DFT results

Within DFT-r2SCAN, rocksalt magnesium selenide (No. 225) is found to have an average κ<sub>L</sub> at room temperature of 11.65 W/m·K and a directionally averaged lattice thermal conductivity at room temperature without isotope scattering of 12.05 W/m·K.
magnesium monosulfide (No. 136) was studied in PET-OMat-S+D3(BJ) (machine-learned potential), where its average κ<sub>L</sub> at room temperature equals 12.58 W/m·K, its 300 K lattice thermal conductivity (LTC) transverse to the c axis equals 11.50 W/m·K, its κ<sub>L</sub> along the c axis at room temperature equals 14.74 W/m·K and its directionally averaged lattice thermal conductivity at room temperature without isotope scattering equals 12.86 W/m·K.
ScAlN2 (R3m) (+1% uniaxial strain along [0001]) was studied in PET-MAD-S 1.6 (machine-learned potential), where its average κ<sub>L</sub> at room temperature equals 76.29 W/m·K, its 300 K lattice thermal conductivity (LTC) transverse to the c axis equals 88.71 W/m·K, its κ<sub>L</sub> along the c axis at room temperature equals 51.45 W/m·K and its directionally averaged lattice thermal conductivity at room temperature without isotope scattering equals 76.34 W/m·K.
ZnCdGa<sub>4</sub>O<sub>8</sub> (No. 216) was studied in DFT-r2SCAN, where its average κ<sub>L</sub> at room temperature equals 10.87 W/m·K and its directionally averaged lattice thermal conductivity at room temperature without isotope scattering equals 10.99 W/m·K.
β-disodium disulfide (No. 194) was studied in PET-OMat-S (machine-learned potential), where its average κ<sub>L</sub> at room temperature equals 1.270 W/m·K, its 300 K lattice thermal conductivity (LTC) transverse to the c axis equals 1.437 W/m·K, its κ<sub>L</sub> along the c axis at room temperature equals 0.936 W/m·K and its directionally averaged lattice thermal conductivity at room temperature without isotope scattering equals 1.270 W/m·K.
Within DFT-PBEsol, Ga<sub>4</sub>As<sub>3</sub>P (No. 215) is found to have an average κ<sub>L</sub> at room temperature of 32.95 W/m·K and a directionally averaged lattice thermal conductivity at room temperature without isotope scattering of 33.48 W/m·K.
fluorite cadmium difluoride (No. 225) (uniaxial strain ε = -2.25% along [111]) was studied in DFT-PBEsol (remark: doubtful: two programs disagree under PBEsol), where its average κ<sub>L</sub> at room temperature equals 3.821 W/m·K, its 300 K lattice thermal conductivity (LTC) transverse to the c axis equals 3.679 W/m·K, its κ<sub>L</sub> along the c axis at room temperature equals 4.105 W/m·K and its directionally averaged lattice thermal conductivity at room temperature without isotope scattering equals 3.830 W/m·K. Measurements on unstrained CdF2 (Fm-3m) find a thermal conductivity of 4.3 W/(m K) (300 K) and a thermal conductivity of 4.4 W/(m K) (300 K, steady-state longitudinal heat flow).
MgCdZn2S4 (R3m) was studied in DFT-PBEsol (remark: doubtful), where its average κ<sub>L</sub> at room temperature equals 8.273 W/m·K, its κ<sub>L</sub> along the c axis at room temperature equals 4.385 W/m·K and its directionally averaged lattice thermal conductivity at room temperature without isotope scattering equals 8.635 W/m·K.